First-principles data

hybrid DFT (HSE06) run on Ta2CaO4 (Pbcm) finished: computed band gap = 2.13 eV
r²SCAN+rVV10 run on BiTbTe3 (R3m) finished: bulk modulus = 30 GPa
DFT (r2SCAN) run on Ca3GeN (Pm-3m), (110) surface finished: work function = 2.33 eV
DFT (r2SCAN) run on Co4Au5 (I4/mmm), (100) surface finished: work function = 4.74 eV
r²SCAN+rVV10 run on LaBiO3 (R3c) finished: formation energy = -2.51 eV per atom
B3LYP run on MnBi8Lu7O32 (C2) finished: formation energy = -1.95 eV per atom
r²SCAN+rVV10 run on orthorhombic InLaO3 (Pnma) finished: volume = 13.9 Å³ per atom; vs measured: volume 13.97 Å³/atom (295 K, diffraction)
the study of doping limits (r²SCAN+rVV10, against HSE06's band edges) run on Pt4SeS3 (P-4m2) finished: p-type doping limit above the valence-band top = -0.57 eV, n-type doping limit below the conduction-band bottom = -0.06 eV
r²SCAN+rVV10 run on Ag2GeTe2S (Cmc21), (100) face finished: ionization energy = 5.16 eV
hybrid DFT (HSE06) run on RhAsSe (P213) finished: computed least direct gap = 1.95 eV, computed band gap with spin-orbit coupling = 1.49 eV
DFT (r2SCAN) run on ZnLaSbO (P4/nmm), (102) face finished: adsorption energy of whole H2 in r2SCAN = -0.09 eV
r²SCAN+rVV10 run on half-Heusler RuZrSb finished: magnetic moment = 0.00 μB per atom